{"compound": "rhombohedral Y₂SiSe", "space_group": "R-3m", "method": "hybrid DFT (HSE06)", "remark": "doubtful: it includes the strain energy of another functional's geometry", "formation enthalpy [eV per atom]": -1.51}
{"compound": "monoclinic Cu₂SnS₃", "measured": "formation enthalpy -263.8 kJ/mol (powder, measured enthalpy of 2CuS + SnS reaction)", "method": "SevenNet-0 (machine-learned potential)", "formation enthalpy [eV per atom]": -0.34}